Computed values

[PBE] HfZrRu3N5 (Imm2): near-Fermi-level density of states (DOS, window half-width ≈ 0.2 eV) = 0.492 states/eV per atom
[PBEsol] HfZr2TiN4 (Pmm2) (remark: doubtful: it includes the strain energy of another functional's geometry): formation energy from the elements = -1.96 eV/atom
[PBE] LuYO3 (P63/mmc): cell volume per atom = 15.2 Å³ per atom
[LAK] In3GaN4 (P3m1): cell volume per atom = 15.1 Å³ per atom
[MACE-MPA-0 (machine-learned potential)] 2H-GaSb: cell volume per atom = 29.7 Å³ per atom
[PBE] SiGe (P-6m2), -1.5% equibiaxial strain in (10-10): cell volume per atom = 21.6 Å³ per atom
[AM05] CuNiCl4 (Cmmm) (remark: doubtful: it relaxed to a cell whose proportions differ from the given one's by over 8%): near-Fermi-level density of states (DOS, window half-width ≈ 0.2 eV) = 0.713 states/eV per atom, spin polarisation in the vicinity of the Fermi level = 43.17 %, maximum local spin moment = 0.914 μ_B
[PBE] TlLuTe2 (R-3m): ρ_calc = 7.698 g/cm^3, nearest-neighbor distance averaged over all atoms = 3.164 Å, unit cell dimension a = 4.391 Å, c-axis lattice parameter = 24.60 Å, average nearest-neighbor distance at the 6-coordinate Lu site = 3.056 Å; vs experiment: density 7.73 g/cm³ (α-NaFeO2 type, X-ray density), a = 4.41, c = 24.26 Å (α-NaFeO2 type)
[PBEsol] hexagonal InGaO3 (P63/mmc): mh* (harmonic average over directions) = 1.570 m0
[PET-MAD-S 1.6 (machine-learned potential)] GeSi3O8 (P2/m), +2% uniaxial strain along [100]: elastic strain energy = 2.912 meV per atom, σ_uniaxial (tensile > 0) = 5.644 GPa
[PET-MAD-S 1.6 (machine-learned potential)] SnSi4C5 (I-4m2), -1.5% biaxial strain in the (100) plane: elastic strain energy = 7.987 meV per atom, average in-plane stress (tensile positive) = -7.651 GPa
[PET-OMat-S (machine-learned potential)] ZrGa8 (I4/mmm): cell volume per atom = 18.3 Å³ per atom
[r²SCAN] Sn2HfTiO6 (Amm2), on the lattice of Pb2HfTiO6: nearest-neighbor distance averaged over all atoms = 1.971 Å, average nearest-neighbor distance at the 5-coordinate Sn site = 2.457 Å
[PBE] CsBa2AsCl2 (P-6m2), uniaxial strain ∥ [11-20]: +2.25%: elastic strain energy = 1.623 meV per atom, σ_uniaxial (tensile > 0) = 0.607 GPa
[PBE] In3Ga3NSb5 (Cm): average nearest-neighbor distance at the 4-coordinate N site = 2.267 Å
[PBE] Y2GeSiO7 (Pm): cell volume per atom = 13.7 Å³ per atom
[EAM (force field)] AuAg (P-6m2): cell volume per atom = 16.8 Å³ per atom
[SevenNet-l3i5 (machine-learned potential)] SrPbRu2O6 (Pmn21): modulus of rigidity (Hill average) = 51.88 GPa, Hill-averaged Young's modulus = 140.9 GPa, Poisson's ratio (Voigt–Reuss–Hill average) = 0.358, speed of sound (longitudinal, polycrystalline) = 5.490 km s⁻¹, speed of sound (shear waves, polycrystal) = 2.583 km s⁻¹, Debye temperature from elastic constants = 371.4 K
[PBE] CaCdSn2 (P4/mmm): unit cell dimension a = 4.790 Å, c-axis lattice parameter = 4.572 Å, ρ_calc = 6.172 g/cm^3, nearest-neighbor distance averaged over all atoms = 3.311 Å, shortest Ca–neighbor distance in the first coordination shell = 3.311 Å, longest Ca bond length in the first coordination shell = 3.387 Å
[SCAN] Ge4SSe2Te (Pm), -1.5% uniaxial strain along [100]: calculated min. direct gap = 0.889 eV
[LDA] Ga2TeSe, ultrathin sheet (remark: doubtful): conduction band minimum below the vacuum level = 4.58 eV
[LDA] D019 Ti3Ga, [11-20]–[0001] shear strain: +4.5%: calculated band-gap energy = 0.00 eV
[PBE] Ga3Pb (Pm-3m) (remark: doubtful): near-Fermi-level density of states (DOS, window half-width ≈ 0.2 eV) = 0.347 states/eV per atom, mean magnitude of the group velocity on the Fermi surface = 12.88 10⁵ m/s
[rigid-ion Morse (force field)] SnSiO4 (P-421m): C44 = 95.30 GPa
[PET-OMat-S (machine-learned potential)] γ′-Fe4C (Pm-3m), +3% biaxial strain in the (001) plane: cell volume per atom = 11.0 Å³ per atom
[PBEsol] Hf3ZrCN3 (I4mm): near-Fermi-level density of states (DOS, window half-width ≈ 0.2 eV) = 0.261 states/eV per atom
[PBE] zinc-blende AlP (F-43m): modulus of rigidity (Hill average) = 47.19 GPa, Hill-averaged Young's modulus = 118.9 GPa, C11 = 125.3 GPa, C12 = 60.93 GPa, C44 = 60.99 GPa
[PBEsol] Zr2Ti2CoPt (C2/m): unit cell dimension a = 8.669 Å, lattice parameter b = 5.301 Å, c-axis lattice parameter = 5.273 Å, ρ_calc = 8.916 g/cm^3, nearest-neighbor distance averaged over all atoms = 2.672 Å, lattice parameter β (conventional cell) = 125.1 deg
[PBEsol] HfN (P63/mmc), P = 5 GPa: volume change = -1.671 %
[PBE+D3(BJ)] In4AlGaSe3S3 (Cm), P = 1.5 GPa: longest Se bond length in the first coordination shell = 2.685 Å, volume change = -5.987 %
[PBE] BaSi (Cmcm), P = 1 GPa: cell volume per atom = 31.0 Å³ per atom; vs experiment: BaSi (Cmcm) at ambient pressure: volume 30.97 Å³/atom (diffraction)
[GFN1-xTB (tight binding)] Si3Ge2C3 (Cmm2), +1.5% biaxial strain in the (001) plane: calculated band-gap energy = 0.40 eV